| Crystal | Space group | measured | Theory | Result |
|---|---|---|---|---|
| SrHfPt | P4/nmm | - | DFT (r2SCAN) | lattice constant a 4.690 Å; lattice constant c 7.406 Å; density 9.403 g/cm³; mean distance to the nearest neighbour 2.922 Å |
| K3Cu3P2 | R-3m | a = 5.72, c = 19.93 Å (diffraction) | hybrid DFT (HSE06) | lattice constant a 5.760 Å; lattice constant c 19.96 Å; density 3.213 g/cm³; mean distance to the nearest neighbour 2.684 Å; shortest distance from K to its first shell of neighbours 3.285 Å; longest distance from K to its first shell of neighbours 3.785 Å |
| Sn2S2SeTe | P1 | - | r2SCAN+D3(BJ) | lattice constant a 3.829 Å; lattice constant b 7.327 Å; lattice constant c 7.305 Å; density 5.349 g/cm³; mean distance to the nearest neighbour 2.671 Å; mean distance from Sn to its 6 nearest neighbours 2.704 Å |
| Y2BiO2 | I4/mmm | a = 3.873, c = 13.247 Å (powder) | DFT (r2SCAN) | lattice constant a 3.868 Å; lattice constant c 13.49 Å; density 6.892 g/cm³; mean distance to the nearest neighbour 2.491 Å; mean distance from Bi to its 20 nearest neighbours 3.751 Å |